- W2SeTe3, sheet: PBE theoretical band gap 1.2 eV
- Ti2CN (P-6m2): PBE density of states within about 0.2 eV of the Fermi level 0.368 states/eV per atom
- LuPtNiSi2 (I4mm): MACE-MPA-0 (machine-learned potential) elastic constant C44 59.53 GPa
- InAl3O6 (Pm): PBE hole mass (harmonic mean over directions) 3.025 m_e
- TaSi5C6 (R3): PBE theoretical band gap 0.0 eV
- HfWO4 (P4/mmm): PBE density of states within about 0.2 eV of the Fermi level 0.776 states/eV per atom
- GeZrO4 (Cmmm): PBEsol bulk modulus 218 GPa; vs measured: GeZrO4 (I41/a): bulk modulus = 238 GPa (high-pressure angle-dispersive powder X-ray diffraction)
- MnTe (manganese telluride) (Cmc21), [010] axis strained uniaxially by +1.5%: vdW-DF2 net magnetic moment 0.0 μB/atom